Computed values

## Cu(hfac)(vtms) adsorbed on Al-terminated θ-CuAl2(001) precovered with 15.9 Al per nm², 1.83 nm² cell, hfac: hexafluoroacetylacetonate, vtms: vinyltrimethylsilane, SiC5H12
rev-vdW-DF2 results
remark: the surface itself rearranges; a bond is so stretched that an adsorbate may be little more than its pieces; an adsorbed state may be short-lived; it may split as it lands
net Bader charge on the adsorbate: -2.48 e
work function change on adsorption: 0.06 eV
highest harmonic wavenumber of the adsorbate: 3088 cm-1

## amorphous Al2O3 with 7.2 OH/nm², reaction O-[C4H12NSi]* + WCl5 → O-WCl4* + [C4H12NSi]Cl at a full inhibitor layer of bis(dimethylamino)dimethylsilane (bound by SiMe2(NMe2)2 + H* → SiC4H12N* + C2H7N; 1.8 per nm²), 1.11 nm² supercell
r2SCAN+rVV10 results
remark: not checked against measurements; one patch of a glass that a learned potential made; the slab has a lower form
reaction energy (from the separated reactants to the adsorbed products): -1.26 eV
reaction energy (from the separated reactants to the separated products): -0.67 eV

## L12 Au3Li
r²SCAN results
lattice constant a: 4.024 Å
measured: a = 3.973 Å (diffraction)

## Ti3AlC(001)/amorphous HfO2/Ti3AlC(001) MIM structure, interface number 1
r²SCAN results
remark: one small model of the interface; the same calculation in HSE06 failed its lab check on electron barriers
hole barrier from the Fermi level to the oxide's VBM: 3.54 eV

## amorphous InGaZnO4, H atom (neighbours Zn at 1.65 Å (which has 4 O), Zn at 2.11 Å (3 O), In at 2.25 Å (3 O); nearest O at 2.65 and 2.71 Å) at an O vacancy holding one H (charge 0; as H on metal; the missing O was bonded to 1 In and 3 Zn; nearest metals In at 1.6 Å, Zn at 2.2 Å, Zn at 2.3 Å, Zn at 3.0 Å and In at 3.2 Å)
HSE06 on r2SCAN geometries results
remark: not checked against measurements; a learned potential made the glass; it may ionize in a larger cell; this form is never the stable one in HSE06
isotropic ¹H hyperfine coupling: 158 MHz
principal ¹H hyperfine value (smallest in size): 150 MHz
principal ¹H hyperfine value (middle in size): 151 MHz
principal ¹H hyperfine value (largest in size): 174 MHz

## rhombohedral Sb2Te3 in R-3m, interstitial Ru
DD-RSH-CAM results
remark: an unsure finite-size correction; a lower state may be missing; spin-orbit coupling matters here, and is left out; less sure for a partly filled d or f shell; this method missed its lab check
transition level above valence band (+1/0): 0.12 eV
transition level below conduction band (+1/0): 0.16 eV

## adsorbed NH3 on Ni–Si-terminated NiSi(010) (lattice constants ordered b < a < c)
rev-vdW-DF2 results
zero-point energy change on adsorption: 0.11 eV
net Bader charge on the adsorbate: -0.03 e
work function change on adsorption (one adsorbate per 1.16 nm²): -0.79 eV
highest harmonic wavenumber of the adsorbate: 3377 cm-1

## CH3NCH2 adsorbed on Co/Si-terminated CoSi(100)
rev-vdW-DF2 results
zero-point energy change on adsorption: 0.08 eV
net Bader charge on the adsorbate: -0.61 e
work function change on adsorption (one adsorbate per 1.17 nm²): -0.56 eV
highest harmonic wavenumber of the adsorbate: 3085 cm-1